Simulation summary

We ran WC on lithium at the copper position (next to 2 Al, 6 Cu, 2 Nb and 2 Ta) in TaNbCu3Al3 (space group P4mm) (site fraction 1/12) (remark: doubtful: it includes the strain energy of another functional's geometry) and found that its substitution energy E_sub is 0.68 eV.

We ran vdW-DF-C09 on Sr2In4O7N (space group P1) (distant dopant pair) (remark: doubtful: it includes the strain energy of another functional's geometry) and found that its pair interaction energy E_int (negative values indicate attraction) is 0.001 eV.

We ran PBEsol+D3 on Ba2SrSi3O9 (space group R-3m) (remark: doubtful: it includes the strain energy of another functional's geometry) and found that its ΔH_mix relative to BaSiO3 (R-3m) and SrSiO3 (R-3m) is 12.43 meV/atom.

When LaYSi2O7 (space group C2) is calculated with r²SCANh (remark: doubtful: it includes the strain energy of another functional's geometry), the ΔH_mix relative to Y2Si2O7 (C2/m) and La2Si2O7 (C2/m) is -3.094 meV/atom.

When the MgSn4Te5(11-20) surface (space group R-3m) (d_slab = 4.4 Å) is calculated with vdW-DF-cx, the electron affinity (EA) is 3.65 eV.

We ran HSE on YMnGe (space group Pnma) and found that its average DOS within approximately ±0.4 eV of the Fermi level is 0.514 states/eV per atom and its maximum local spin moment is 4.243 Bohr magnetons.

We ran PBEsol+DMFT on Co substituting for Zn in chalcopyrite ZnGeP2 (space group I-42d) (1 in 8) and found that its largest paramagnetic-state d-shell local moment at long times is 2.557 Bohr magnetons and its maximum equal-time d-shell moment is 2.678 Bohr magnetons.

We ran r²SCAN on the CrRu2(100) surface (space group C2/m) (d_slab = 9.3 Å) and found that its avg. NN distance rNN is 2.479 angstrom, its film thickness (nucleus to nucleus) is 7.752 angstrom and its shortest interatomic contact is 2.418 angstrom.

We ran r²SCAN on Cu2CdGeSSe3 (space group Cm) and found that its V/N is 22.2 A^3/atom.

We ran vdW-DF on the VRh(100) surface (space group Cmmm) (d_slab = 14.4 Å) (remark: doubtful: it includes the strain energy of another functional's geometry) and found that its surface energy σ is 2.70 J/m2.

We ran SOGGA on the Pd5Zn6(010) surface (space group C2/m) (d_slab = 12.8 Å) (remark: doubtful: it includes the strain energy of another functional's geometry) and found that its surface energy σ is 1.40 J/m2.

When Ti4Rh5Al (space group P4/mmm) is calculated with GGA-PBEsol, the formation enthalpy is -0.83 eV atom⁻¹.

We ran MACE-MPA-0 (machine-learned potential) on the CuP4(010) surface (space group P21/c) (d_slab = 4.8 Å) and found that its surface energy σ is 0.61 J/m2.

We ran r²SCAN on RaIn2P2 (space group P63/mmc) and found that its theoretical maximum gap around the Fermi energy is 0.249 eV and its theoretical energy of the lowest unoccupied state relative to the highest occupied state is 0.249 eV.

We ran r²SCAN on VNi3 (space group P63/mmc) and found that its V/N is 10.9 A^3/atom. In the lab, VNi3 (I4/mmm) shows a volume of 11.14 Å³/atom (diffraction).

When BaTiV2O8 (space group C2/m) is calculated with GGA-PBEsol, the shortest interatomic contact is 1.656 angstrom.

We ran HSE on TiRh2Al3 (space group P4/mmm) (remark: doubtful: it includes the strain energy of another functional's geometry) and found that its formation enthalpy is -1.03 eV atom⁻¹.

When the BaCuAs(001) surface (space group P213) (d_slab = 9.9 Å) is calculated with mTASK, the ionisation energy is 2.31 eV.

When tantalum at the molybdenum position in ZrMo2B4 (space group C2/m) (site fraction 1/10) is calculated with rMS-RPBEl, the average DOS within approximately ±0.4 eV of the Fermi level is 0.338 states/eV per atom.

When the IrIn2O6(001) surface (space group P42/mnm) (d_slab = 19.7 Å) is calculated with r²SCAN+D3(BJ), the average DOS within approximately ±0.2 eV of the Fermi level is 0.226 states/eV per atom, the spin polarization around the Fermi energy is 78.19 % and the maximum local spin moment is 1.217 Bohr magnetons.

When the neutral oxygen interstitial in Ca3CuIn3Si2 (space group P31m) (pure-element reservoirs, 27-atom supercell) is calculated with r²SCAN+D3(BJ), the formation energy E_f is -3.65 eV.

When neutral sodium on the tin site in Na2CdSnO4 (space group P2/m) (simulation box of 32 atoms) is calculated with r²SCAN+D3(BJ), the total spin magnetic moment of the cell is 3 Bohr magnetons and the maximum local spin moment is 0.469 Bohr magnetons.

When the (100) surface of VPt2Pd6 (space group Fmmm) (3.8 Å film) is calculated with r²SCAN, the surface energy σ is 1.86 J/m2.

When the hexagonal tantalum diboride(11-20) surface (d_slab = 6.2 Å) is calculated with r²SCAN, the surface energy σ is 2.34 J/m2.

When PbS (space group P63/mmc) is calculated with GGA-PBEsol, the V/N is 25.9 A^3/atom. Experimentally, PbS (Fm-3m) has a volume of 25.86 Å³/atom (120 K, diffraction).

When the WTaAs3(100) surface (space group C2/m) (d_slab = 5.5 Å) is calculated with GGA-PBEsol, the surface energy σ is 0.81 J/m2.

When K2ZnO2 (space group Ibam) is calculated with HSE, the theoretical maximum gap around the Fermi energy is 3.621 eV and the theoretical energy of the lowest unoccupied state relative to the highest occupied state is 3.621 eV.

When neutral mercury on the cadmium site in CdHg2S3 (space group Cm) (pure-element reservoirs, 30-atom supercell) is calculated with GGA-PBEsol, the formation energy E_f is 0.87 eV.

We ran LDA (VWN) on MgTb (space group Pm-3m) and found that its average DOS within approximately ±0.2 eV of the Fermi level is 7.723 states/eV per atom, its average Fermi velocity is 0.435 10⁵ m/s, its spin polarization around the Fermi energy is -85.89 % and its maximum local spin moment is 5.891 Bohr magnetons. Experimentally, it has an ordered moment of 7.34 μB (for Tb, 4.2 K, neutron diffraction).

When nickel at the chromium position in HCrO2 (space group Pc) (site fraction 1/12) is calculated with LDA (remark: doubtful: the moment doesn't fit the electron count, so bands are partly filled on this k-mesh), the theoretical maximum gap around the Fermi energy is 0.640 eV and the theoretical energy of the lowest unoccupied state relative to the highest occupied state is 0.000 eV. As measured, HCrO2 (phase not stated) has an optical gap of 3.0 eV (n-type inner layer of passive film on Cr, pH 8.5 buffer, photocurrent spectroscopy).

We ran r²SCAN on TiNbMn4 (space group P-3m1) and found that its avg. distance from Ti to its 16 NNs is 2.803 angstrom.

When a neutral native silicon interstitial in Ca5InSi2 (space group Fmmm) (pure-element reservoirs, 32-atom supercell) is calculated with HSE (remark: doubtful: it includes the strain energy of another functional's geometry), the formation energy E_f is 0.52 eV.